DFT-LDA gives cubic Sb2O3 (+1% biaxial strain parallel to (001)) a calculated E_gap of 3.18 eV. Experiment gives unstrained Sb2O3 (senarmontite, Fd-3m) a band gap of 4.2 eV.
GW (G0W0 from PBE) gives LaYS3 [P3m1] (uniaxially strained by +3.6% along [0001], zero transverse strain) a calculated E_gap of 3.40 eV. When unstrained LaYS3 (P21/m) is measured, the band gap is 2.0 eV (at an unstated temperature).
GW (G0W0 from PBE) gives SiGe [P3m1] a calculated E_gap of 0.85 eV. Measurements on Si0.5Ge0.5 (alloy, amorphous) find an optical gap of 1.45 eV (film, hydrogenated a-Si,Ge:H, about 50 at.% Ge, glow discharge, Tauc plot).
DFT (PBEsol) gives Bi2FeAlO6 [R3] (-2% biaxial strain parallel to (0001)) (remark: not the ground state) a calculated E_gap of 0.72 eV.